antifluorite disodium selenide by PBEsol => E_form -1.04 eV per atom; vs measured: formation enthalpy = -343 kJ/mol (reaction calorimetry in liquid ammonia)
VTe2, sheet, two layers, turned 180°, Te over V by rev-vdW-DF2 => lattice parameter a 3.576 Å, mean nearest-neighbour distance 2.704 Å, thickness excluding van der Waals radii 10.35 Å, spacing d between monolayer centers in the bilayer 6.845 Å
Mo6SiGe in Pm-3, 1 + 1 superlattice by PBEsol => electronic density of states near the Fermi level (within about 0.4 eV) 0.453 states/eV per atom
Fe2PtPd in Pmmm, orthorhombic by rSCAN => electronic density of states near the Fermi level (within about 0.4 eV) 0.599 states/eV per atom, spin polarisation near the Fermi level -54.44 %, maximum spin magnetic moment on a single atom 3.156 Bohr magnetons
AlGaP2 in P-4m2, 1 + 1 superlattice by GFN1-xTB (tight binding) => cell volume per atom 21.9 Å³ per atom
ordered Cd0.5Hg0.5Se in P3m1, trigonal, superlattice with 1/1 periodicity by optB88-vdW => cell volume per atom 29.4 Å³ per atom
Sr2MgZnF8 in P4/mmm, tetragonal, superlattice with 1/1 periodicity by PBEsol => electron effective mass m* 0.61 m0
M'-type yttrium orthotantalate by MACE-MPA-0 (machine-learned potential) => E_form -3.43 eV per atom; vs measured: formation enthalpy = -2067 kJ/mol (M' monoclinic, powder, 298 K, oxide melt solution calorimetry with literature oxide enthalpies)
Co2Pt2CuNi in Pmn2_1, orthorhombic, superlattice with 2/2 periodicity by PBEsol => E_form -0.05 eV per atom
Cs2SnGeBr6 in P4/mmm, 2 + 2 superlattice by PBEsol (remark: doubtful: differences from other cells or methods may come from unequal k-meshes, smearings or other settings) => cell volume per atom 35.8 Å³ per atom
TiSeTe, 2D slab, bilayer, 180° twist, Se on top of Te by PBE+D3(BJ) (remark: doubtful) => work function φ 4.74 eV
FeMoCo3Pt3 in Pmm2, 2 + 2 superlattice by EAM (force field) => compression modulus 206 GPa
Mo2P2O in R-3m by LDA => cell volume per atom 17.3 Å³ per atom
MoSSe, 2D slab by PBE+D3(BJ) (remark: doubtful) => ionisation energy 5.24 eV
AgCuPdSn in Pmn2_1, orthorhombic by PBE (remark: doubtful: it includes the strain energy of another functional's geometry) => E_form -0.14 eV per atom
ordered AlSe0.5S0.5, 2D slab, 2L, parallel, top-layer Se over bottom-layer S by r²SCAN+D3(BJ) => adhesion energy between the two layers 0.157 J m-2